With PBEsol, we obtain for Zr$_{2}$Pb$_{3}$SrS$_{4}$Te$_{4}$ (space group Amm2) a volume of 28.2 Å3/atom.
Experimentally, C18H10Cl2N2O4 (P21/c) at ambient pressure has a volume of 10.73 Å³/atom (305 K, diffraction). With r2SCAN+D3(BJ), we obtain for C$_{18}$H$_{10}$Cl$_{2}$N$_{2}$O$_{4}$ (space group P2$_{1}$/c) (pressure: 6 GPa) a volume of 8.3 Å3/atom.
Experimentally, C6H10N4O (P-1) has a volume of 10.34 Å³/atom (123 K, diffraction). With r2SCAN+D3(BJ), we obtain for C$_{6}$H$_{10}$N$_{4}$O (space group P-1) a volume of 9.8 Å3/atom.
With r2SCAN, we obtain for W$_{2}$PbSrO$_{8}$ (space group I-4) a volume of 14.9 Å3/atom.
With r2SCAN, we obtain for In$_{3}$As$_{2}$Sb (space group P31m) a volume of 30.7 Å3/atom.
As measured, unstrained U3O8 (C222) has a volume of 15.08 Å³/atom (diffraction). With HSE06, we obtain for U$_{3}$O$_{8}$ (space group Cmmm) (+2.25% (010) biaxial strain) a volume of 15.6 Å3/atom.
Calculations on Cd$_{5}$NiTi$_{2}$ (space group I4/mmm) with r2SCAN+rVV10 yield a volume of 17.7 Å3/atom.
Calculations on AuPd$_{3}$Zr$_{4}$ (space group Pm) with MACE-MPA-0 (machine-learned potential) yield a volume of 19.5 Å3/atom.
With SevenNet-l3i5 (machine-learned potential), we obtain for Sr2LaFe3O9 (space group P-3m1) (-0.5% biaxial strain in the (0001) plane) a volume of 11.9 Å3/atom.
Calculations on NiCoVSi$_{3}$ (space group R3m) (+2.25% [1-100] uniaxial strain) with PBEsol yield a volume of 13.0 Å3/atom.
Calculations on C$_{28}$H$_{26}$Sn$_{2}$ (space group P-1) with SevenNet-0+D3(BJ) (machine-learned potential) yield a volume of 10.8 Å3/atom.
Calculations on Cu$_{6}$NiNb$_{2}$Ti (space group P4mm) with PET-OMat-S (machine-learned potential) yield a volume of 13.6 Å3/atom.
As measured, unstrained V9O17 (P-1) has a volume of 9.96 Å³/atom (diffraction). With r2SCAN, we obtain for V$_{9}$O$_{17}$ (space group P-1) (+0.75% (001) biaxial strain) a volume of 10.0 Å3/atom.
Calculations on Zn$_{2}$Ba$_{2}$PAsO (space group Cm) with PBEsol yield a volume of 21.4 Å3/atom.
Calculations on PdRbF$_{6}$ (space group R-3m) with PBEsol yield a volume of 16.1 Å3/atom.
Calculations on Ga$_{2}$Pd$_{4}$Mg$_{3}$ (space group P-3m1) with PBEsol yield a volume of 15.2 Å3/atom.
Calculations on Hf$_{3}$WO$_{8}$ (space group Immm) with PBEsol yield a volume of 12.1 Å3/atom.
In the lab, Ni2In (P63/mmc) shows a volume of 12.97 Å³/atom (diffraction). With PET-OMat-S (machine-learned potential), we obtain for Ni2In (space group Pnma) a volume of 13.9 Å3/atom.
With PBEsol, we obtain for InIr$_{4}$Ca$_{2}$Ge$_{3}$ (space group P-4m2) (-1.2% [001] uniaxial strain) a volume of 18.4 Å3/atom.
When SO2 (Aea2) is measured, the volume is 18.45 Å³/atom (143 K, diffraction). Calculations on SO$_{2}$ (space group P4$_{2}$/mnm) with r2SCAN+rVV10 yield a volume of 10.2 Å3/atom.
Calculations on IrGe$_{4}$ (space group P3$_{1}$21) (-1% [11-20] uniaxial strain) with HSE06 yield a volume of 17.3 Å3/atom.
In experiments on PbHfS3 (Pnma), the volume is 23.40 Å³/atom (diffraction). Calculations on PbHfS3 (space group Pm-3m) with PBEsol yield a volume of 23.5 Å3/atom.
With PBEsol, we obtain for Lu$_{2}$MgSiO$_{6}$ (space group R-3) a volume of 10.1 Å3/atom.
Experimentally, C6H14Cl4CoN2 (P21/c) has a volume of 10.79 Å³/atom (120 K, diffraction). Calculations on C$_{6}$H$_{14}$Cl$_{4}$CoN$_{2}$ (space group P2$_{1}$/c) with rVV10 yield a volume of 10.5 Å3/atom.
Calculations on Zn$_{4}$Hg$_{2}$SeTe$_{5}$ (space group P3m1) with PBEsol yield a volume of 29.0 Å3/atom.
Calculations on α-MoNiO$_{4}$ (space group C2/m) (+2.4% (001) biaxial strain) with r2SCAN yield a volume of 12.5 Å3/atom.
With PBEsol, we obtain for In7AlSb8 (space group Amm2) a volume of 33.9 Å3/atom.
With r2SCAN+D3(BJ), we obtain for VNb$_{2}$S$_{2}$Se$_{4}$ (space group P3m1) a volume of 21.2 Å3/atom.
Experiment gives unstrained AgAlSe2 (I-42d) a volume of 23.83 Å³/atom (diffraction). Calculations on chalcopyrite AgAlSe2 (space group I-42d) (+1.6% uniaxial strain along [110]) with WC yield a volume of 24.2 Å3/atom.
When Co2As (P-62m) is measured, the volume is 12.40 Å³/atom (diffraction). Calculations on Co2As (space group I4/mmm) with HSE06 yield a volume of 12.3 Å3/atom.
Calculations on Cu$_{3}$Co (space group I4/mmm) with MACE-MPA-0 (machine-learned potential) yield a volume of 11.8 Å3/atom.
Calculations on Y$_{3}$B (space group R-3m) with PET-OMat-S (machine-learned potential) yield a volume of 26.9 Å3/atom.